Formula & Functional & Result & experiment \\
\hline
α-Sm & optB88-vdW & sound velocity, longitudinal 3.04 km s⁻¹; S-wave velocity V$_{S}$ 1.74 km s⁻¹; θ$_{Debye}$ 179 K & longitudinal speed of sound 2.875 km/s (293 K), transverse speed of sound 1.64 km/s, Debye temperature 166 K (rhombohedral) \\
tarapacaite (K$_{2}$CrO$_{4}$) & r2SCAN & volume per atom 16.5 Å^3/atom & volume 16.84 Å³/atom (diffraction) \\